Calculated properties

At the HSE06@PBE level, Li₁₄P₂N₆O₃ (space group P-3) ((0001) plane strained biaxially by +2.4%, remaining dimensions unchanged) shows a calculated Eg of 4.83 eV.
At the GGA-PBEsol level, ReRu2Sb (space group I4/mmm) shows a calculated Eg of 0.00 eV.
At the HSE level, Ir₄NbMg₃ (space group Cmmm) shows a calculated Eg of 0.00 eV.
According to HSE06+D3, ZnBiPTe (space group R-3m) ((0001) plane strained biaxially by +1%, remaining dimensions unchanged) has a calculated Eg of 0.98 eV.
At the HSE level, TiSc₃N₄ (space group P2/c) (in the Sc₃CrN₄ lattice) shows a calculated Eg of 0.00 eV.
At the GGA-PBEsol level, PdNi2CuIn2 (space group Cmmm) shows a calculated Eg of 0.00 eV.
According to HSE06+D3(BJ), C₂₈H₂₄N₂O₄S₄ (space group P-1) (pressurized to 1 GPa) has a calculated Eg of 1.61 eV.
According to GGA-PBEsol, WZr₄ (space group I4/m) (in the Ta₄W lattice) has a calculated Eg of 0.00 eV.
At the SCAN+rVV10 level, Sc2Se2Te (space group Immm) (+0.5% biaxial strain in the (001) plane) shows a calculated Eg of 1.00 eV.
At the HSE level, copper germanium telluride (Cu₂GeTe₃) (space group Cm) (Imm2 atomic arrangement) shows a calculated Eg of 0.00 eV.
At the HSE level, ZnAg₂SiTe₄ (space group I-4) shows a calculated Eg of 1.56 eV.
In the lab, Si (diamond cubic, Fd-3m) shows a band gap of 1.12 eV (300 K, absorptance spectroscopy with Tauc analysis). According to HSE, ST12 silicon has a calculated Eg of 1.74 eV.
According to DD-RSH-CAM, TiS₂O₆ (space group P-3m1) (in the ZrS₂O₆ lattice) has a calculated Eg of 3.86 eV.
According to AM05, InAl3BAs5 (space group R3m) (+2.25% shear strain between [11-20] and [1-100]) has a calculated Eg of 0.00 eV.
At the DSH level, Cu₃Lu₃SeS₅ (space group P31m) (strained +1.5% in shear between [1-100] and [11-20]) (remark: doubtful: the k-points may have missed a band edge, or a crossing of bands) shows a calculated Eg of 2.93 eV.
At the HSE level, Y2MnPt3Si4 (space group P-4m2) shows a calculated Eg of 0.00 eV.